LiRhCo2C (P4/mmm)
functional: DFT (LDA)
magnetic moment: 0.4 μB per atom

tetragonal ZnCu2CrN (P4/mmm), -4.5% biaxial strain in (001), no Poisson relaxation
functional: DFT (PBEsol)
mean distance to the nearest neighbour: 2.009 Å
shortest distance from Cr to its first shell of neighbours: 1.874 Å
longest distance from Cr to its first shell of neighbours: 1.874 Å

rhombohedral Pd9ScMg2 (R-3m)
functional: MS1
density of states within about 0.4 eV of the Fermi level: 0.626 states/eV per atom

wurtzite cadmium monoxide (P63mc), +2% [11-20] uniaxial strain
functional: AM05
volume: 16 Å³ per atom
measured: unstrained CdO (Fm-3m): volume 12.94 Å³/atom (diffraction)

hexagonal In5C3N (P63mc)
functional: revPBE0
computed smallest direct gap: 0.361 eV

Mg4NiRhFe2Sb4 (I222)
functional: DFT (r2SCAN)
density of states within about 0.4 eV of the Fermi level: 0.414 states/eV per atom
spin polarisation near the Fermi level: -9.97 %
largest spin moment on one atom: 2.657 μB

trigonal Sn2V2S7Se (P3m1), at 1 GPa
functional: rVV10
computed band gap: 0.0 eV

monoclinic SnZrSc6O2 (Cm)
functional: DFT (r2SCAN)
mean distance from the Sn site to its 12 nearest neighbours: 3.237 Å

tetragonal Ga6Ni2Co3Rh (I4/mmm)
functional: MACE-MPA-0 (machine-learned potential)
volume: 13 Å³ per atom

In4BPAs4 (Imm2)
functional: SevenNet-0 (machine-learned potential)
shear modulus (Hill average): 16.04 GPa
Young's modulus (Hill average): 43.60 GPa
Poisson's ratio (Hill average): 0.359
Vickers hardness (empirical estimate): 2.422 GPa
longitudinal speed of sound in a polycrystal: 3.691 km/s
transverse speed of sound in a polycrystal: 1.730 km/s

CdMoN2 (P63mc)
functional: revTPSS
density of states within about 0.2 eV of the Fermi level: 0.150 states/eV per atom

Ba2HfTaO6 (P4/mmm)
functional: MS-PBEl
formation energy: -3.1 eV per atom

LaF3 (P63/m)
functional: DFT (PBEsol)
shear modulus (Hill average): 22.68 GPa
Young's modulus (Hill average): 59.68 GPa
elastic constant C11: 64.56 GPa
elastic constant C12: 42.89 GPa
elastic constant C13: 36.97 GPa
measured: LaF3 (P-3c1): shear modulus 46 GPa, Young's modulus 120 GPa

triclinic C5H16N2O10P2 (P-1)
functional: HSE06+D3(BJ)
remark: doubtful
hole mass (harmonic mean over directions): 6.529 m_e

trigonal AlIn2N2Sb (P-3m1)
functional: DFT (r2SCAN)
density of states within about 0.2 eV of the Fermi level: 0.166 states/eV per atom

rosiaite-type nickel(II) antimonate (P-31m), at 3 GPa
functional: DFT (r2SCAN)
change in volume: -2.010 %

C8O4S2 (Pnnm)
functional: rVV10
volume: 14 Å³ per atom
measured: C8O4S2 (Pca21): volume 14.67 Å³/atom (diffraction)

2H-strontium nickelate, biaxially strained by +0.8% in the (11-20) plane
functional: r²SCAN+SOC
energy relative to the unstrained cell: 1.177 meV/atom
mean in-plane stress, positive in tension: 1.964 GPa

orthorhombic CuTiZr (Cmmm)
functional: hybrid DFT (HSE06)
elastic Debye temperature: 380.3 K

SrTa4O11 (P6322)
functional: hybrid DFT (HSE06)
computed smallest direct gap: 5.189 eV

monoclinic BiNiNb2 (P21/m), biaxially strained by +1% in the (010) plane
functional: DFT (r2SCAN)
volume: 18 Å³ per atom

orthorhombic BeSiSb2 (Amm2)
functional: DFT (PBEsol)
bulk modulus: 60 GPa

rhombohedral SnSi5C6 (R3)
functional: DFT (r2SCAN)
electron effective mass: 0.38 electron masses

cubic KB6 (potassium hexaboride) (Pm-3m)
functional: DFT (r2SCAN)
density of states within about 0.2 eV of the Fermi level: 0.203 states/eV per atom
shear modulus (Hill average): 114.3 GPa
Young's modulus (Hill average): 269.4 GPa
elastic constant C11: 367.4 GPa
elastic constant C12: 25.89 GPa
elastic constant C44: 86.85 GPa